Q: What does PBE give for GaAl2BAs4 in Cm (at 3 GPa) (remark: doubtful)?
A: The length of lattice vector a is 27.02 Å.

Task: estimate the PBEsol result for calcite CaCO3 in R-3c.
Answer: total (electronic + ionic) dielectric constant 8.8
Measurements on CaCO3 (R-3c) find a static permittivity of 8 (calcite, 300 K).

Task: estimate the rev-vdW-DF2 result for C3GeSi4 in Pmm2.
Answer: length of lattice vector a 2.831 Å, length of lattice vector b 3.033 Å, unit-cell parameter c 12.84 Å, D_calc 3.329 g cm⁻³, mean nearest-neighbor separation 1.969 Å and min. Si–1NN distance 1.830 Å

Q: What does PBE+U give for B4Eu5P6 in P4/mbm?
A: The calculated band gap on the k-point mesh, which may exceed the true gap (0 if below 0.1 eV) is 0.00 eV.

Q: What does PBE give for ordered PbHf0.5Ti0.5O3 in Pmm2 (-0.8% biaxial strain in the (001) plane)?
A: The average volume per atom is 13.9 Å³/atom.

Task: estimate the GFN1-xTB (tight binding) result for ordered Sn0.25Si0.75 in P-4m2 (+3% biaxial strain in the (001) plane).
Answer: ΔE vs. the undeformed cell 12.22 meV/atom and direction-averaged in-plane stress σ_ip (positive for tension) 2.678 GPa

Task: estimate the GW (G0W0 from PBE) result for Sr2FeH6 in Fm-3m.
Answer: calculated E_g 2.40 eV

Q: What does r2SCAN give for ordered In0.5Ga0.375Al0.125N in P3m1 (-1.5% biaxial strain in the (11-20) plane)?
A: The length of lattice vector a is 3.327 Å, the unit-cell parameter c is 21.63 Å, the D_calc is 6.379 g cm⁻³, the mean nearest-neighbor separation is 1.998 Å, the min. Ga–1NN distance is 1.917 Å and the maximum distance from Ga to its first-shell neighbors is 2.024 Å.

Q: What does r2SCAN give for Tl3SbS3 in R3m (+4.5% shear strain between [0001] and [1-100])?
A: The directionally averaged hole effective mass (harmonic mean) is 0.377 m_e.
In the lab, unstrained Tl3SbS3 (R3m) shows a hole mass of 0.196 m_e (light holes, 10 K, from exciton line shapes in wavelength-modulated reflection).

Task: estimate the PET-OMat-S (machine-learned potential) result for indium monophosphide (InP) (+2% biaxial strain in the (001) plane).
Answer: lowest zone-centre optic mode frequency (negative when imaginary) 274.3 cm^-1

Q: What does r2SCAN give for AsGa4N2P in I-42m (+1% biaxial strain in the (110) plane)?
A: The ΔE vs. the undeformed cell is 2.403 meV/atom and the direction-averaged in-plane stress σ_ip (positive for tension) is 2.431 GPa.

Q: What does r2SCAN give for Ta3AlC2 in P63/mmc (+3.6% biaxial strain in the (0001) plane, other dimensions held)?
A: The mean nearest-neighbor separation is 2.347 Å, the min. Al–1NN distance is 2.918 Å and the maximum distance from Al to its first-shell neighbors is 3.200 Å.

Task: estimate the RPBE result for Mg3S4Se2Zn3 in Cm.
Answer: calculated E_g 1.65 eV

Q: What does PBE give for AlNTi3 in Pm-3m?
A: The lowest zone-centre optic mode frequency (negative when imaginary) is 143.7 cm^-1.

Q: What does MACE-MPA-0 (machine-learned potential) give for ZrNb3C2N2 in Pm?
A: The average volume per atom is 11.7 Å³/atom.

Q: What does PBE+D3 give for hexagonal LiZnSb in P63mc (at 1.5 GPa) (remark: doubtful: the gap is so narrow that the bands may be inverted)?
A: The directionally averaged hole effective mass (harmonic mean) is 0.128 m_e.

Q: What does HSE06@PBE give for ordered Ga0.5Al0.5N in P3m1 (P3m1 order with 50% unlike pairs)?
A: The calculated E_g is 4.22 eV.

Task: estimate the PBE+D2 result for Co8SiN in P-42m.
Answer: near-Fermi-level density of states (DOS, window half-width ≈ 0.2 eV) 0.991 states/eV per atom, DOS spin polarization near E_F -26.82 % and largest single-site spin moment (m_max) 1.257 μB

Q: What does PBEsol give for GdRh3B in Pm-3m (-1.2% uniaxial strain along [001])?
A: The D_calc is 11.04 g cm⁻³, the mean nearest-neighbor separation is 2.244 Å, the min. Rh–1NN distance is 2.057 Å, the maximum distance from Rh to its first-shell neighbors is 2.088 Å and the average lateral strain is 0.299 %.

Task: estimate the PBE result for ordered LuTa0.5Nb0.5O4 in P2 (+2.4% biaxial strain in the (010) plane, other dimensions held).
Answer: mean nearest-neighbor separation 1.998 Å, min. Nb–1NN distance 1.880 Å and maximum distance from Nb to its first-shell neighbors 2.020 Å

Q: What does SevenNet-0 (machine-learned potential) give for ordered Zn0.5Hg0.5Se0.5Te0.5 in Pmm2 (+1% biaxial strain in the (100) plane, other dimensions held) (remark: without LO-TO splitting)?
A: The highest optical phonon frequency at Γ is 153 cm^-1.

Q: What does MACE-MPA-0+D3(BJ) (machine-learned potential) give for NiRuSi2 in P2_1 (+1.6% uniaxial strain along [001])?
A: The average volume per atom is 11.8 Å³/atom.

Q: What does HSE06@PBE give for GeBr4 in P21/c?
A: The calculated E_g is 4.17 eV.

Task: estimate the PET-OMat-S (machine-learned potential) result for AlAs6Ga2In3 in P3m1.
Answer: average volume per atom 26.7 Å³/atom